We ran HSE on HfNbZrS6 (R3, No. 146) and found that its density of states within about 0.2 eV of the Fermi level is 0.345 states/eV per atom.
We ran LDA on Hf2Ti2In (Pmmm, No. 47) (biaxial ε∥ = +2%, (001) plane) and found that its theoretical band gap is 0.00 eV.
We ran HSE on Li2CuTaSe2S2 (Fmm2, No. 42) and found that its mean electron effective mass is 0.58 electron masses.
We ran GGA-PBEsol on WRuNi2 (I4/mmm) and found that its formation energy is -0.03 eV per atom.
When BeK2SiTeSe3 (P1, No. 1) is calculated with PET-MAD-S 1.6 (machine-learned potential), the volume is 27.8 Å³ per atom.
When RbKHgTe (F-43m, No. 216) is calculated with r²SCAN, the formation energy is -0.90 eV per atom.
When WNi4Al (F-43m) is calculated with HSE03 (remark: doubtful; without LO-TO splitting), the highest zone-center phonon frequency is 436 cm⁻¹.
We ran r2SCAN+D3(BJ) on TiPt2SSe5 (P3m1) (+3% biaxial strain in the (0001) plane, other dimensions held) and found that its theoretical band gap is 0.00 eV.
When VNbCo6 (P-6m2, No. 187) (constrained to the VCrCo6 lattice) is calculated with HSE, the density of states within about 0.2 eV of the Fermi level is 0.438 states/eV per atom.
We ran GGA-PBEsol on Cd2GeO4 (I-42d, No. 122) and found that its theoretical smallest direct gap is 1.049 eV.
When Rh2VAl (Fm-3m, No. 225) is calculated with LDA, the volume is 13.1 Å³ per atom.
When InGa5N5As (P3m1, No. 156) is calculated with rev-vdW-DF2, the volume is 14.0 Å³ per atom.
When ordered RuSi0.75Ge0.25 (R3, No. 146) (uniaxial strain ∥ [1-100]: -2.4%) is calculated with r2SCANh (remark: doubtful), the theoretical band gap is 0.51 eV.
We ran revTPSS on Ca2AgPd3Al4 (P-4m2, No. 115) and found that its theoretical band gap is 0.00 eV.
In experiments on YScO3 (amorphous), the band gap is 6.0 eV (film). We ran evGW0@r2SCAN on orthorhombic perovskite YScO3 (uniaxial strain ∥ [001]: -3%) (remark: doubtful: the step to a band edge, which was taken from another method's bands, may not hold here) and found that its theoretical band gap is 7.17 eV.
When MnNi4 (I4/m, No. 87) is calculated with MEAM (force field), the bulk modulus is 184 GPa.
Experiment gives unstrained MgGa (I41/a) a volume of 19.16 Å³/atom (diffraction). When MgGa (C2/m, No. 12) (uniaxial strain ∥ [001]: +0.8%) is calculated with vdW-DF-cx, the volume is 19.7 Å³ per atom.
We ran rev-vdW-DF2 on MgScAl6 (P4/mmm) (+1% biaxial strain in the (001) plane) and found that its volume is 17.7 Å³ per atom.
When HfVRuNi (P4mm) is calculated with SevenNet-l3i5 (machine-learned potential), the bulk modulus is 189 GPa.
When PbCd3S4 (Pm, No. 6) (biaxial ε∥ = +1.5%, (001) plane) is calculated with GGA-PBEsol, the mean electron effective mass is 0.28 electron masses.
When Bi3S4 (R-3m, No. 166) (biaxial ε∥ = +0.8%, (0001) plane) is calculated with HSE06+D3(BJ), the density of states within about 0.2 eV of the Fermi level is 0.298 states/eV per atom, the energy relative to the unstrained cell is 1.131 meV/atom and the mean in-plane stress, positive in tension is 0.817 GPa.
When Sr2Co3O3S2 (Pbam, No. 55) is calculated with PET-OMat-S (machine-learned potential) (remark: not the ground state), the lowest optical phonon at the zone centre (negative if imaginary) is 59.73 cm⁻¹.
When VAg3 (Pm-3m, No. 221) is calculated with r²SCAN, the elastic constant C12 is 89.52 GPa, the elastic constant C44 is 49.01 GPa, the largest spin moment on one atom is 2.798 μB, the Poisson's ratio (Hill average) is 0.364, the longitudinal speed of sound in a polycrystal is 3.919 km/s and the transverse speed of sound in a polycrystal is 1.812 km/s.
When Rb2PtC6N6 (P-31m) is calculated with GW (G₀W₀@HSE06), the theoretical smallest direct gap is 9.773 eV.
We ran GAM on TaNb3Ni2Si4 (Cm, No. 8) (remark: doubtful: it includes the strain energy of another functional's geometry) and found that its formation energy is -1.13 eV per atom.
We ran LDA on C14H8O2 (P2_1/c, No. 14) (remark: doubtful) and found that its mean electron effective mass is 2.62 electron masses.
We ran PBEsol+DMFT on MnFeCo3Ni3 (C2/m, No. 12) and found that its largest lasting moment of a d shell in the paramagnet is 2.914 μB and its largest instantaneous moment of a d shell is 3.238 μB.
We ran r2SCAN+D3(BJ) on Ga3AlTeSe3 (P3m1, No. 156) and found that its volume is 26.1 Å³ per atom.
We ran HSE on ordered Ge0.5Si3.5C (Imm2, No. 44) (external pressure of 1.5 GPa) and found that its volume is 15.5 Å³ per atom.
When CS14 (rhombohedral, R-3m) at ambient pressure is measured, a = 10.668, c = 11.551 Å (single crystal, X-ray diffraction). We ran HSE06+D3 on CS14 (R-3m, No. 166) (external pressure of 1 GPa) and found that its lattice constant a is 10.67 Å, its lattice constant c is 11.35 Å, its density is 2.052 g/cm³, its mean distance to the nearest neighbour is 1.936 Å, its shortest distance from C to its first shell of neighbours is 1.541 Å and its longest distance from C to its first shell of neighbours is 1.541 Å.
In experiments on NaTi2O4 (Pnma), the volume is 10.51 Å³/atom (diffraction). We ran r²SCAN on calcium ferrite-type NaTi2O4 and found that its volume is 10.5 Å³ per atom.
Experiment gives Co2As (P-62m) a volume of 12.40 Å³/atom (diffraction). We ran HSE on Co2As (I4/mmm, No. 139) and found that its volume is 12.3 Å³ per atom.